Bi2NbSbO8 (space group C2) / r²SCAN+rVV10 / V/N 13.1 Å³ per atom
Ba2CaHg2 (space group I4/mmm) / r2SCAN / V/N 37.4 Å³ per atom
Ba2Cd3P (space group P-3m1) / r2SCAN / V/N 34.2 Å³ per atom
cesium sulfide (space group Fm-3m) / r²SCAN+rVV10 / V/N 43.8 Å³ per atom [lab value: Cs2S (Pnma): volume 39.93 Å³/atom (diffraction)]
NaSbTe2 (space group Fdd2) / HSE06 / V/N 32.7 Å³ per atom
Cs3CdI5 (space group I4/mcm) / r²SCAN+rVV10 / V/N 46.9 Å³ per atom
magnesium molybdate (space group Cmcm) / LDA / V/N 12.5 Å³ per atom [lab value: MgMoO4 (C2/m): volume 13.23 Å³/atom (293 K, diffraction)]
Cs2AgCl (space group R-3m) / r2SCAN / V/N 48.4 Å³ per atom
LaAgO3 (space group Pnma) / r2SCAN / V/N 14.2 Å³ per atom
Ba2CaUO6 (space group P21/c) / r2SCAN / V/N 16.4 Å³ per atom
ZnZrTe (space group P4/nmm) / r²SCAN+rVV10 / V/N 21.7 Å³ per atom
Ge2C (space group P42/ncm) / r2SCAN / V/N 15.8 Å³ per atom